Simulation summary

crystal & space group & case & observed & method & remark & result \\
\hline
orthorhombic tin(II) selenide & Pnma & +1.2% shear strain between [100] and [010] & unstrained SnSe (orthorhombic distorted rock salt, Pnma): refractive index 3.9 (300 K) & DD-RSH-CAM & - & E_onset (α = 10 μm⁻¹) 1.618 eV; 589 nm reflectivity 47.56 %; index of refraction at 589 nm 4.910; optical extinction coefficient at a wavelength of 589 nm 1.588; index of refraction at 193 nm 1.015; optical extinction coefficient at a wavelength of 193 nm 2.335 \\
monoclinic hafnium trisulphide (HfS₃) & P2₁/m & +1.5% uniaxial strain along [100] & HfS3 (monoclinic ZrSe3-type, P21/m): a = 5.114, b = 3.608, c = 8.974 Å (powder XRD, on the paper's own axes); unstrained HfS3 (P21/m): density 5.7 g/cm³ & HSE06+D3 & - & unit-cell edge length a 5.155 Å; b 3.571 Å; c 9.103 Å; crystallographic density Dx 5.483 g/cc; average nearest-neighbor distance 2.311 Å; shortest S–neighbor distance in the first coordination shell 2.056 Å \\
PbZn7O8 & P3m1 & - & - & DFT-PBEsol & - & volume per atom 13 A^3/atom \\
hexagonal La₃CuPbS₇ & P6₃ & - & - & DFT-r2SCAN & - & me* 0.70 m0 \\
Nb3MoRu2 & P4/mmm & +2% biaxial strain in the (001) plane, other dimensions held & - & DFT-HSE06 & - & N(E) within ~0.2 eV of EF 0.474 states/eV per atom \\
trigonal TiSnPtSe₆ & P312 & - & - & LAK & doubtful: it includes the strain energy of another functional's geometry & E_form -0.6 eV per atom \\
orthorhombic In₂Ga₃As₅ & Imm2 & +1% biaxial strain in the (001) plane & - & DFT-r2SCAN & - & unit-cell edge length a 4.169 Å; b 20.93 Å; c 5.775 Å; crystallographic density Dx 5.361 g/cc; average nearest-neighbor distance 2.494 Å; shortest As–neighbor distance in the first coordination shell 2.459 Å \\
rhombohedral KInC₂O₆ & R-3 & - & - & DFT-HSE06 & doubtful & harmonic mean of the directional hole effective masses 3.455 m0 \\
orthorhombic CoNiAl₂ & Amm2 & - & - & DFT-PBEsol & - & crystallographic density Dx 5.908 g/cc; average nearest-neighbor distance 2.349 Å; unit-cell edge length a 3.997 Å; b 2.661 Å; c 9.068 Å; average distance from the Al site to its first coordination shell 2.484 Å \\
tetragonal Sr₃In₂O₆ & I4/mmm & - & - & DFT-HSE06 & - & unit-cell edge length a 4.118 Å; c 20.46 Å; crystallographic density Dx 5.634 g/cc; average nearest-neighbor distance 2.182 Å \\
C15b Laves phase MgCu₄Sn & - & -2.25% uniaxial strain along [001] & - & MACE-MPA-0 (machine-learned potential) & - & volume per atom 15 A^3/atom \\
C5H5ClIAs & P21/m & at 2 GPa & - & r²SCAN+D3(BJ) & doubtful & me* 1.43 m0 \\
orthorhombic Cs₂SeS₂ & Cmc2₁ & - & - & DFT-HSE06 & - & volume per atom 37 A^3/atom \\
orthorhombic Cs₃Na₆SbAs₂O₁₂ & I222 & +4.5% shear strain between [010] and [001] & - & DFT-HSE06 & - & theoretical smallest direct gap 4.635 eV \\
monoclinic Rb₂Li₄Ac₂BiSb₃ & Cm & - & - & DFT-HSE06 & - & E_form -0.9 eV per atom \\
BeMg2SeTe2 & Imm2 & - & - & SevenNet-0+D3(BJ) (machine-learned potential) & - & bulk elastic modulus 50 GPa \\